DFT results

When V2Al (Fmmm) is calculated with r2SCAN+DMFT at 600 K with a fixed double counting, paramagnetic, the energy gap from paramagnetic DMFT is 0.0 eV, the effective mass enhancement from dynamical mean-field theory is 1.26, the largest instantaneous local magnetic moment along one axis from DMFT is 1.85 μ_B and the maximum persistent local moment μ_loc (one Cartesian component, paramagnetic DMFT) is 0.21 μ_B.

We ran PBEsol+DMFT at 600 K with a fixed double counting, paramagnetic on cubic Hf₂MoIn (Fm3̄m, cubic) (double counting: fixed, bands: pbesol, kelvin: 600) and found that its energy gap from paramagnetic DMFT is 0.0 eV, its effective mass enhancement from dynamical mean-field theory is 1.02, its Sommerfeld coefficient γ per formula unit from DMFT is 5.3 mJ/(mol K²), its maximum persistent local moment μ_loc (one Cartesian component, paramagnetic DMFT) is 0.03 μ_B and its largest instantaneous local magnetic moment along one axis from DMFT is 1.60 μ_B.

When cubic Fe₃In₃Sn₄ (Im3̄m, cubic) is calculated with r2SCAN+DMFT at 600 K with a fixed double counting, paramagnetic, the energy gap from paramagnetic DMFT is 0.0 eV.

When monoclinic Fe₄Ti₂O₉ (Cc, monoclinic) (double counting: fixed, bands: pbesol, kelvin: 600) is calculated with PBEsol+DMFT at 600 K with a fixed double counting, paramagnetic, the energy gap from paramagnetic DMFT is 0.0 eV, the maximum persistent local moment μ_loc (one Cartesian component, paramagnetic DMFT) is 4.17 μ_B and the largest instantaneous local magnetic moment along one axis from DMFT is 4.23 μ_B.

Measurements on MnAlGe (P4/nmm) find a band gap of 0 eV (metallic, no gap). When C38-type manganese aluminum germanide (j: 0.38, double counting: fixed, bands: r2scan, kelvin: 600) is calculated with r2SCAN+DMFT at 600 K with J = 0.38 eV and a fixed double counting, paramagnetic, the energy gap from paramagnetic DMFT is 0.0 eV, the maximum persistent local moment μ_loc (one Cartesian component, paramagnetic DMFT) is 0.94 μ_B and the largest instantaneous local magnetic moment along one axis from DMFT is 1.93 μ_B.

When trigonal Mn₄Fe₂Ga₃ (P3̄m1, trigonal) is calculated with PBEsol+DMFT at 600 K with a fixed double counting, paramagnetic, the energy gap from paramagnetic DMFT is 0.0 eV, the largest instantaneous local magnetic moment along one axis from DMFT is 3.28 μ_B and the maximum persistent local moment μ_loc (one Cartesian component, paramagnetic DMFT) is 3.00 μ_B.

We ran PBEsol+DMFT at 600 K with a fixed double counting, paramagnetic on rhombohedral MnCo₃Si₄ (R3, rhombohedral) and found that its energy gap from paramagnetic DMFT is 0.0 eV, its effective mass enhancement from dynamical mean-field theory is 1.46, its Sommerfeld coefficient γ per formula unit from DMFT is 23.2 mJ/(mol K²), its largest instantaneous local magnetic moment along one axis from DMFT is 1.84 μ_B and its maximum persistent local moment μ_loc (one Cartesian component, paramagnetic DMFT) is 0.48 μ_B.

When orthorhombic Rb₂Mn₃S₄ (Ibam, orthorhombic) (double counting: following, bands: pbesol, kelvin: 600) is calculated with PBEsol+DMFT at 600 K, paramagnetic, the energy gap from paramagnetic DMFT is 2.84 eV, the maximum persistent local moment μ_loc (one Cartesian component, paramagnetic DMFT) is 4.73 μ_B and the largest instantaneous local magnetic moment along one axis from DMFT is 4.76 μ_B.

When Ti2Nb2C3 (R-3m) (double counting: fixed, bands: r2scan, kelvin: 600) is calculated with r2SCAN+DMFT at 600 K with a fixed double counting, paramagnetic, the energy gap from paramagnetic DMFT is 0.0 eV, the effective mass enhancement from dynamical mean-field theory is 1.06, the Sommerfeld coefficient γ per formula unit from DMFT is 3.7 mJ/(mol K²), the maximum persistent local moment μ_loc (one Cartesian component, paramagnetic DMFT) is 0.00 μ_B and the largest instantaneous local magnetic moment along one axis from DMFT is 1.65 μ_B.

We ran r2SCAN+DMFT at 600 K with a fixed double counting, paramagnetic on orthorhombic YFe₄Si₂ (Pnnm, orthorhombic) and found that its energy gap from paramagnetic DMFT is 0.0 eV, its largest instantaneous local magnetic moment along one axis from DMFT is 2.06 μ_B and its maximum persistent local moment μ_loc (one Cartesian component, paramagnetic DMFT) is 1.17 μ_B.

We ran PBEsol+DMFT at 600 K with a fixed double counting, paramagnetic on monoclinic CoTaTe₂ (P2₁/c, monoclinic) and found that its energy gap from paramagnetic DMFT is 0.0 eV, its effective mass enhancement from dynamical mean-field theory is 1.30, its Sommerfeld coefficient γ per formula unit from DMFT is 7.3 mJ/(mol K²), its largest instantaneous local magnetic moment along one axis from DMFT is 1.42 μ_B and its maximum persistent local moment μ_loc (one Cartesian component, paramagnetic DMFT) is 0.20 μ_B.

We ran PBEsol+DMFT at 600 K with a fixed double counting, paramagnetic on orthorhombic Hf₃NiP₂ (Pnma, orthorhombic) and found that its energy gap from paramagnetic DMFT is 0.0 eV, its effective mass enhancement from dynamical mean-field theory is 1.04, its Sommerfeld coefficient γ per formula unit from DMFT is 7.1 mJ/(mol K²), its largest instantaneous local magnetic moment along one axis from DMFT is 0.99 μ_B and its maximum persistent local moment μ_loc (one Cartesian component, paramagnetic DMFT) is 0.04 μ_B.

When orthorhombic Pr₃Co₃Ga (Cmcm, orthorhombic) (double counting: fixed, bands: r2scan, kelvin: 600) is calculated with r2SCAN+DMFT at 600 K with a fixed double counting, paramagnetic (remark: 4f levels left out; 4f moments left out), the energy gap from paramagnetic DMFT is 0.0 eV, the effective mass enhancement from dynamical mean-field theory is 1.31 and the largest instantaneous local magnetic moment along one axis from DMFT is 1.43 μ_B.

When orthorhombic VMnGa₅ (Cmmm, orthorhombic) (u: 6.0, double counting: fixed, bands: pbesol, kelvin: 600) is calculated with PBEsol+DMFT at 600 K with U = 6 eV and a fixed double counting, paramagnetic, the energy gap from paramagnetic DMFT is 0.0 eV, the maximum persistent local moment μ_loc (one Cartesian component, paramagnetic DMFT) is 2.37 μ_B and the largest instantaneous local magnetic moment along one axis from DMFT is 2.89 μ_B.

When cubic Ti₃Zn₃C (Fd3̄m, cubic) is calculated with r2SCAN+DMFT at 600 K with a fixed double counting, paramagnetic, the energy gap from paramagnetic DMFT is 0.0 eV, the effective mass enhancement from dynamical mean-field theory is 1.18, the Sommerfeld coefficient γ per formula unit from DMFT is 17.2 mJ/(mol K²), the equal-time local moment from DMFT is 1.609 μ_B and the local magnetic moment at long times in dynamical mean-field theory is 0.16 μ_B.

Measurements on Mn3Ge (phase not stated) find a band gap of 0 eV (a metal, no gap). When Cu3Au-type Mn₃Ge is calculated with r2SCAN+DMFT at 600 K with a fixed double counting, paramagnetic, the energy gap from paramagnetic DMFT is 0.0 eV, the largest instantaneous local magnetic moment along one axis from DMFT is 3.07 μ_B and the maximum persistent local moment μ_loc (one Cartesian component, paramagnetic DMFT) is 2.63 μ_B.

When Fe3CoGa (R-3m) (double counting: fixed, bands: r2scan, kelvin: 600) is calculated with r2SCAN+DMFT at 600 K with a fixed double counting, paramagnetic, the energy gap from paramagnetic DMFT is 0.0 eV, the maximum persistent local moment μ_loc (one Cartesian component, paramagnetic DMFT) is 2.55 μ_B and the largest instantaneous local magnetic moment along one axis from DMFT is 2.76 μ_B.

We ran PBEsol+DMFT at 600 K with a fixed double counting, paramagnetic on tetragonal Ti₄Ni₄Ge₇ (I4/mmm, tetragonal) and found that its energy gap from paramagnetic DMFT is 0.0 eV, its effective mass enhancement from dynamical mean-field theory is 1.20, its Sommerfeld coefficient γ per formula unit from DMFT is 26.7 mJ/(mol K²), its largest instantaneous local magnetic moment along one axis from DMFT is 1.65 μ_B and its maximum persistent local moment μ_loc (one Cartesian component, paramagnetic DMFT) is 0.17 μ_B.

We ran PBEsol+DMFT at 600 K with a fixed double counting, paramagnetic on orthorhombic Fe₂NiB (Pnma, orthorhombic) and found that its energy gap from paramagnetic DMFT is 0.0 eV, its effective mass enhancement from dynamical mean-field theory is 2.60, its Sommerfeld coefficient γ per formula unit from DMFT is 50.5 mJ/(mol K²), its largest instantaneous local magnetic moment along one axis from DMFT is 2.11 μ_B and its local magnetic moment at long times in dynamical mean-field theory is 1.24 μ_B.

We ran PBEsol+DMFT at 600 K with a fixed double counting, paramagnetic on orthorhombic Mn₂FeGe₃ (P2₁2₁2₁, orthorhombic) (double counting: fixed, bands: pbesol, kelvin: 600) and found that its energy gap from paramagnetic DMFT is 0.0 eV, its local magnetic moment at long times in dynamical mean-field theory is 2.06 μ_B and its largest instantaneous local magnetic moment along one axis from DMFT is 2.70 μ_B.

We ran PBEsol+DMFT at 600 K with U = 4.4 eV, paramagnetic on Ca3Ru2O7 (Cmc21) (u: 4.4, double counting: following, bands: pbesol, kelvin: 600) and found that its energy gap from paramagnetic DMFT is 0.0 eV, its effective mass enhancement from dynamical mean-field theory is 3.17, its Sommerfeld coefficient γ per formula unit from DMFT is 104.5 mJ/(mol K²), its maximum persistent local moment μ_loc (one Cartesian component, paramagnetic DMFT) is 1.41 μ_B and its largest instantaneous local magnetic moment along one axis from DMFT is 1.94 μ_B.

Measurements on Ni3P (I-4) find a band gap of 0 eV (a metal, no gap). We ran r2SCAN+DMFT at 600 K with a fixed double counting, paramagnetic on Ni3P (I-4) and found that its energy gap from paramagnetic DMFT is 0.0 eV.

When cubic chromium tetraboride (CrB₄) (Im3̄m, cubic) is calculated with PBEsol+DMFT at 600 K with a fixed double counting, paramagnetic, the energy gap from paramagnetic DMFT is 0.0 eV, the effective mass enhancement from dynamical mean-field theory is 1.09, the Sommerfeld coefficient γ per formula unit from DMFT is 1.2 mJ/(mol K²), the equal-time local moment from DMFT is 1.698 μ_B and the local magnetic moment at long times in dynamical mean-field theory is 0.07 μ_B.

When tetragonal MgMnGe (P4/nmm, tetragonal) is calculated with PBEsol+DMFT at 600 K with a fixed double counting, paramagnetic, the energy gap from paramagnetic DMFT is 0.0 eV, the largest instantaneous local magnetic moment along one axis from DMFT is 3.28 μ_B and the maximum persistent local moment μ_loc (one Cartesian component, paramagnetic DMFT) is 3.00 μ_B.

We ran r2SCAN+DMFT at 600 K with a fixed double counting, paramagnetic on monoclinic MnCo₄Pb₆ (Cm, monoclinic) (double counting: fixed, kelvin: 600) and found that its energy gap from paramagnetic DMFT is 0.0 eV, its maximum persistent local moment μ_loc (one Cartesian component, paramagnetic DMFT) is 4.02 μ_B and its largest instantaneous local magnetic moment along one axis from DMFT is 4.09 μ_B.

When hexagonal Mn₂Co₃Si (P6₃/mmc, hexagonal) (double counting: fixed, bands: pbesol, kelvin: 600) is calculated with PBEsol+DMFT at 600 K with a fixed double counting, paramagnetic, the energy gap from paramagnetic DMFT is 0.0 eV, the local magnetic moment at long times in dynamical mean-field theory is 3.47 μ_B and the largest instantaneous local magnetic moment along one axis from DMFT is 3.65 μ_B.

When cubic La₁₂Ni₆Ga (Im3̄, cubic) is calculated with PBEsol+DMFT at 600 K with a fixed double counting, paramagnetic, the energy gap from paramagnetic DMFT is 0.0 eV, the effective mass enhancement from dynamical mean-field theory is 1.00, the Sommerfeld coefficient γ per formula unit from DMFT is 61.0 mJ/(mol K²), the largest instantaneous local magnetic moment along one axis from DMFT is 1.00 μ_B and the maximum persistent local moment μ_loc (one Cartesian component, paramagnetic DMFT) is 0.00 μ_B.

When tetragonal Ti₁₀CoAs₅ (I422, tetragonal) is calculated with r2SCAN+DMFT at 600 K with a fixed double counting, paramagnetic, the energy gap from paramagnetic DMFT is 0.0 eV, the effective mass enhancement from dynamical mean-field theory is 1.23, the Sommerfeld coefficient γ per formula unit from DMFT is 31.8 mJ/(mol K²), the equal-time local moment from DMFT is 1.612 μ_B and the local magnetic moment at long times in dynamical mean-field theory is 0.21 μ_B.

When tetragonal MnAl₂ (I4/mmm, tetragonal) is calculated with PBEsol+DMFT at 600 K with a fixed double counting, paramagnetic, the energy gap from paramagnetic DMFT is 0.0 eV, the effective mass enhancement from dynamical mean-field theory is 2.84, the Sommerfeld coefficient γ per formula unit from DMFT is 37.8 mJ/(mol K²), the equal-time local moment from DMFT is 2.358 μ_B and the local magnetic moment at long times in dynamical mean-field theory is 1.48 μ_B.

When hexagonal Cr₃AlC₂ (P6₃/mmc, hexagonal) is calculated with r2SCAN+DMFT at 600 K with a fixed double counting, paramagnetic, the energy gap from paramagnetic DMFT is 0.0 eV, the equal-time local moment from DMFT is 2.026 μ_B and the local magnetic moment at long times in dynamical mean-field theory is 0.64 μ_B.

When Gd2PtGe2 (C2/m) (u: 4.0, double counting: fixed, bands: pbesol, kelvin: 600) is calculated with PBEsol+DMFT at 600 K with U = 4 eV and a fixed double counting, paramagnetic, the energy gap from paramagnetic DMFT is 0.0 eV, the effective mass enhancement from dynamical mean-field theory is 1.00, the Sommerfeld coefficient γ per formula unit from DMFT is 10.7 mJ/(mol K²), the maximum persistent local moment μ_loc (one Cartesian component, paramagnetic DMFT) is 0.01 μ_B and the largest instantaneous local magnetic moment along one axis from DMFT is 0.942 μ_B.

When orthorhombic SrNiN (Pnma, orthorhombic) is calculated with PBEsol+DMFT at 600 K with a fixed double counting, paramagnetic, the energy gap from paramagnetic DMFT is 0.0 eV, the effective mass enhancement from dynamical mean-field theory is 1.83, the Sommerfeld coefficient γ per formula unit from DMFT is 9.9 mJ/(mol K²), the largest instantaneous local magnetic moment along one axis from DMFT is 1.10 μ_B and the maximum persistent local moment μ_loc (one Cartesian component, paramagnetic DMFT) is 0.29 μ_B.